Calculated properties

Crystal & Symmetry & System & observed & Functional & Result \\
\hline
Zr$_{2}$BI & P6$_{3}$/mmc & NSP calculation & - & r²SCAN & formation enthalpy -0.75 eV per atom \\
GdCo$_{3}$Ni$_{2}$ intermetallic & P6/mmm & transition: Curie & - & the spins' linear response (PBE+U, then linear spin waves) & magnon band width W$_{mag}$ (linear-response method) 588 meV \\
iron cobalt phosphide Fe$_{3}$CoP$_{2}$ & Amm2 & - & - & r²SCAN & V/N 10.9 A^3/atom \\
Sr2GdRuO6 & I4/m & - & - & r²SCAN & V/N 13.9 A^3/atom \\
B2 SmTl & - & - & volume = 28.09 Å³/atom (diffraction) & r²SCAN & V/N 28.3 A^3/atom \\
SnClF & Pnma & element: Cl & - & r2SCAN+rVV10 & principal EFG component V$_{zz}$ at Cl 9.64 10²¹ V/m²; EFG asymmetry parameter η at Cl 0.02; ³⁵Cl quadrupolar coupling constant C$_{Q}$ 19.05 MHz; NQR frequency ν(³⁵Cl) 9.53 MHz \\
Lu$_{2}$Ti$_{2}$O$_{5}$Se$_{2}$ & I4/mmm & - & - & r²SCAN & net spin moment 0.00 μ_B/atom \\
lithium titanium oxide Li$_{4}$Ti$_{3}$O$_{7}$ & R3 & NSP calculation & - & r2SCAN+U & formation enthalpy -2.82 eV per atom \\
SiF$_{4}$ & I$\bar{4}$3m & scheme: MBD, parts: molecules & volume = 15.83 Å³/atom (diffraction) & PBE+MBD & PBE+MBD volume per atom 16.59 A^3/atom; PBE+MBD lattice energy 29.4 kJ/mol \\
Li8GdCu & P4mm & - & - & r²SCAN & V/N 20.8 A^3/atom \\
barium rhodium phosphide BaRh$_{6}$P$_{4}$ & I4/mmm & - & - & r²SCAN & formation enthalpy -0.97 eV per atom \\
Na2CdCl4 & Imma & - & - & r²SCAN & net spin moment 0.00 μ_B/atom \\
CsYbCl3 & Pm-3m & - & - & DD-r2SCANH with spin-orbit coupling & E$_{g}$^dir − E$_{g}$ (DD-r2SCANH) 0.00 eV \\
Pb(SCN)Cl & Pnma & - & - & r2SCAN+rVV10 & formation enthalpy -0.41 eV per atom \\
As$_{3}$NS$_{3}$ & R3m & - & - & r2SCAN+D4 & ρ 3.41 g/cm3; energy relative to competing phases 260 meV atom⁻¹ \\
potassium manganese chloride K$_{2}$MnCl$_{5}$ & P4/mmm & - & - & r2SCAN+U+rVV10 & V/N 28.1 A^3/atom \\